Compound & Space group & Case & Functional & Remark & Net moment [μB/atom] & measured \\
\hline
cubic Mn$_{3}$GaN & Pm-3m, No. 221 & - & r²SCAN & - & 1.68 & - \\
RbV3O6F & R-3 & - & PBE+U & - & 0.27 & - \\
orthorhombic Cu$_{2}$MnSn & Cmcm, No. 63 & -2.25% (100) biaxial strain & PBEsol & - & 0.82 & unstrained Cu2MnSn (Fm-3m): saturation moment per atom 1.02 μB \\
monoclinic LaYCo$_{4}$P$_{4}$ & C2/m, No. 12 & +2% (001) biaxial strain, out-of-plane dimension fixed & PBE & - & 0.32 & - \\
Cu3Au-type VPt$_{3}$ & - & - & WC & - & 0.32 & saturation moment per atom 0.025 μB (4.2 K, high-field magnetization to 150 kOe) \\
tetragonal Pb$_{2}$FeNbO$_{6}$ & P4/mmm, No. 123 & in the unit cell of Ba$_{2}$FeNbO$_{6}$ & PBEsol & - & 0.40 & - \\
MgMnTe2 & P3m1 & - & PBE0 & not the ground state & 1.25 & - \\
hexagonal IrRh$_{2}$Co$_{9}$ & P-62m, No. 189 & +1.5% (0001) biaxial strain & PBE & - & 1.42 & - \\